NbAs [I41md] by DFT (r2SCAN) → average volume per atom 17.6 A^3/atom; vs measured: volume = 17.39 Å³/atom (diffraction)
silver telluride [I4/mmm, no. 139] by MACE-MPA-0 (machine-learned potential) → average volume per atom 25.4 A^3/atom; vs measured: Ag2Te (P21/c): volume = 22.61 Å³/atom (diffraction)
ordered In₀.₅Al₀.₅N [I4̄2d, no. 122] by PET-OMat-S (machine-learned potential) → average volume per atom 13.1 A^3/atom
ordered In₀.₂₅Ga₀.₂₅Al₀.₅P [P4̄m2, no. 115] by DFT (r2SCAN) → average volume per atom 21.7 A^3/atom
CrMnO₄ [Cmmm, no. 65], under 10 GPa pressure by DFT (PBEsol) → average volume per atom 8.8 A^3/atom; vs measured: CrMnO4 (Cmcm) at ambient pressure: volume = 12.84 Å³/atom (298 K, diffraction)
LaBiGa₂O₆ [R32, no. 155] by MACE-MPA-0 (machine-learned potential) → average volume per atom 12.2 A^3/atom
TaHfS2Se2 [P-6m2] by rev-vdW-DF2 → average volume per atom 21.9 A^3/atom
potassium niobate [Amm2, no. 38], ε_biax = -0.75% in the (100) plane by DFT (PBEsol) → average volume per atom 12.7 A^3/atom; vs measured: unstrained KNbO3 (Amm2): volume = 12.94 Å³/atom (diffraction)
FeMg₃S₈ [R3̄, no. 148], ε_biax = -4.5% in the (112̄0) plane by DFT (PBEsol) → average volume per atom 15.9 A^3/atom
SrAl₃Ga [Cmme, no. 67] by DFT (PBE) → average volume per atom 22.3 A^3/atom
Cu₆AlSn [Pmm2, no. 25] by DFT (PBEsol) → average volume per atom 12.9 A^3/atom
Pb₆S₅Se [P3̄m1, no. 164], ε_biax = +3% in the (0001) plane by DFT (PBE) → average volume per atom 28.4 A^3/atom